Simulation summary

Formula  Space group  Case  Theory  Remark  Result  measured
PdNiSi2  P21/m  (001) surface, 17.5 Å film  DFT-r2SCAN  doubtful: it includes the strain energy of another functional's geometry  surface energy γ 1.79 J m-2  -
Ta2Co(101)  I4/mcm, tetragonal  3.9 Å film  DFT-r2SCAN  -  WF 4.17 eV  -
In2Sc3AlN6  Cm, monoclinic  -  DFT-PBEsol  doubtful  hole effective mass (harmonic mean over directions) 0.792 m_0  -
NbTe4  P4/mcc  (110) surface, 18.7 Å film  DFT-HSE06  -  WF 3.68 eV  -
Ti2GeSi3(100)  C2, monoclinic  8.5 Å film  DFT-r2SCAN  -  surface energy γ 1.77 J m-2  -
HfZrS6  Pm, monoclinic  isolated sheet, 1 layer  PBE+D3(BJ)  -  cleaving energy 0.40 J m-2  -
BiPO5  Cc, monoclinic  Ge substitutional on Bi (Ge_Bi), 1 in 6  DFT-r2SCAN  -  calculated maximum bandgap in the neighbourhood of the Fermi energy 1.690 eV; calculated gap between the highest occupied and lowest unoccupied levels 0.621 eV  -
BC8 elemental silicon  -  -  DFT-r2SCAN  -  cell volume per atom 18.3 Å^3/atom  volume = 18.26 Å³/atom (diffraction)
SrCo2As2(101)  I4/mmm, tetragonal  3.8 Å film  RPBE  -  magnetic moment 0.40 Bohr magnetons per atom  -
KTl2Bi(110)  Fm-3m, cubic  11.5 Å film  PBE+D3  -  density of states within about 0.2 eV of the Fermi energy 0.267 states/eV per atom  -
GaAlO3  -  film, in (0001) orientation,, about 9 Å thick, with Y for the outermost Ga  BLYP  -  E_vac − E_CBM 1.06 eV  -
PrCuO2  R-3m  (11-20) surface, 3.7 Å film  DFT-PBE  -  magnetic moment 0.50 Bohr magnetons per atom  -
SnPb3Se4  Pm-3m  Cl substituting for Se (next to 6 Pb), 25% Cl  DFT-PBEsol  -  a-axis length 6.082 Å; mean distance between the dopant and its 6 nearest neighbours 3.041 Å; change in average atomic volume 0.713 %  -
Sr2HfSnO6  I4/m, tetragonal  Sb substitutional on Sn (Sb_Sn), 1 in 4  DFT-PBE  doubtful  net magnetic moment of the simulation cell (spin only) 0.112 μ_B; largest local magnetic moment (spin contribution) 0.030 μ_B  -
PdNiGe2  Pmn21  (100) surface, 5.3 Å film  DFT-PBE  -  surface energy γ 1.10 J m-2  -
wurtzite aluminium antimonide(11-20)  P63mc, hexagonal  8.7 Å film  HSE06@PBE  -  ionisation energy 5.37 eV  AlSb (F-43m): ionisation energy = 5.2 eV
Suzuki-type Li6VCl8  -  -  DFT (LDA)  -  magnetic moment 0.20 Bohr magnetons per atom  -
Zr10AlGaSn6  P-31m, trigonal  Hf substitutional on Zr (Hf_Zr) (site 2 of 3), 10% Hf  DFT-PBEsol  -  density of states within about 0.4 eV of the Fermi energy 0.599 states/eV per atom  -
WMoSi4  C2/m  (100) surface, 4.1 Å film  DFT-PBE  -  density of states within about 0.2 eV of the Fermi energy 0.767 states/eV per atom  -
Cd3In  Immm, orthorhombic  -  PET-OMAD-S (machine-learned potential)  -  cell volume per atom 22.6 Å^3/atom  -
AgIn(11-20)  P-6m2, hexagonal  4.8 Å film  DFT (LDA)  -  WF 4.42 eV  -
PtNiCuAl2(11-20)  P3m1, trigonal  8.1 Å film  DFT-PBE  doubtful: it includes the strain energy of another functional's geometry  surface energy γ 1.41 J m-2  -
HfZr2TiN4  P2/m  Pb substituting for Zr (site 2 of 2), 1 in 8  DFT-PBEsol  -  energy of substitution 7.71 eV  -
CsCl-type ruthenium monoaluminide  -  Ag substitutional on Ru (Ag_Ru), 1 in 16  DFT-r2SCAN  -  energy of substitution 0.57 eV  -